First-principles data

crystal, symmetry, functional, volume [Å³/atom], expt.
CdGeTe4Tl2, No. 121, HSE06, 32.9, "volume 31.08 Å³/atom (175 K, diffraction)"
NiSc, No. 221, r2SCAN, 15.6, volume 15.94 Å³/atom (diffraction)
CaPb3Se4, No. 65, HSEsol, 27.8, -
ordered Mg0.4Cd0.2Zn0.4Se, No. 44, r²SCAN+rVV10, 25.0, -